formula, space group, case, theory, remark, volume [Å³ per atom], observed
Ga₃AlP₂Sb₂, "Pm, no. 6", -, PET-MAD-S 1.6 (machine-learned potential), -, 24.4, -
Al₂Mn, "P6/mmm, no. 191", -, PET-OMat-S (machine-learned potential), not the ground state, 14.0, -
Ir₂MoSi₂, "P3̄m1, no. 164", -, hybrid DFT (HSE06), -, 14.5, -
Hg₃SeTe₂, "P3m1, no. 156", -, vdW-DF-cx, -, 33.3, -
Sn₂AgMgSr, "I4̄m2, no. 119", uniaxial [001] strain of +3%, DFT (r2SCAN), -, 26.9, -
AlGa₂, "P4/mmm, no. 123", -, SCAN, -, 17.7, -
Sr₂H₂BrI, "P4mm, no. 99", -, PET-MAD-S 1.6+D3(BJ) (machine-learned potential), -, 23.5, -
Co2Si, Fm-3m, -, hybrid DFT (HSE06), doubtful, 11.8, Co2Si (Pnma): volume 10.89 Å³/atom (diffraction)
Sn₃CoRe₂, "Cmmm, no. 65", -, hybrid DFT (HSE06), -, 19.1, -
RhRu₂, "R32, no. 155", -, PET-OMat-S (machine-learned potential), -, 13.8, -
MgFe2O3, C2/m, -, PET-OMat-S (machine-learned potential), not the ground state; doubtful, 10.3, -
PbSn₂Ta₉, "C2/m, no. 12", (100) plane strained biaxially by -3.6%, hybrid DFT (HSE06), -, 18.4, -
ordered Cs₀.₅K₀.₅H, "R3m, no. 160", -, DFT (PBEsol), -, 25.7, -
Al₂Pt₂LaSc, "P3̄m1, no. 164", under an applied pressure of 8 GPa, DFT (PBEsol), -, 18.3, -
OsFrF₆, "R3̄m, no. 166", -, DFT (PBEsol), -, 19.7, -
ZnFe₂Ti₃, "P4/mmm, no. 123", under an applied pressure of 7.5 GPa, DFT-LDA, -, 12.4, -
InSc₂N₃, "Immm, no. 71", -, PET-OMat-S (machine-learned potential), -, 12.0, -
Zn₃Zr₂Ti, "P4/mmm, no. 123", -, DFT (PBEsol), -, 16.8, -
Li3ClI2, Imm2, +0.75% biaxial strain in the (001) plane, WC, -, 27.9, -
WNi3Pd, Cm, -, SevenNet-0 (machine-learned potential), doubtful: it relaxed to a cell whose proportions differ from the given one's by over 8%, 12.5, -
Ga₂IrRuLa, "I4̄m2, no. 119", -, hybrid DFT (HSE06), -, 18.8, -
PtPdTi₆, "Pm3̄, no. 200", (110) plane strained biaxially by +0.75%, PET-OMat-S (machine-learned potential), -, 16.2, -
TaHfC₂, "P4/mmm, no. 123", -, DFT (PBEsol), -, 11.5, -
HgSn₃SeTe₃, "Amm2, no. 38", -, DFT-LDA, doubtful: it relaxed to a cell whose proportions differ from the given one's by over 8%, 28.7, -
YCdRbBrCl₅, "P1, no. 1", -, DFT (r2SCAN), -, 33.6, -
CaRhPtO6, P312, -, SCAN+rVV10, -, 12.6, -
CrVNb₄C₂N₄, "Cm, no. 8", -, hybrid DFT (HSE06), -, 10.0, -
Al₃CoIr₂Ti₃, "P6̄2m, no. 189", -, optB88-vdW, -, 14.8, -
Sn3GeS2Se6, P3m1, -2.4% uniaxial strain along [1-100], r²SCAN+D3(BJ), -, 24.4, -
CdLi₂I₄, "P4̄2m, no. 111", (001) plane strained biaxially by +1.2%, r²SCAN+D3(BJ)-ATM, -, 36.3, -
Sc3YO6, R-3, -, DFT (r2SCAN), -, 12.7, -
AlCoIrTi, "F4̄3m, no. 216", -, SCAN, -, 13.2, -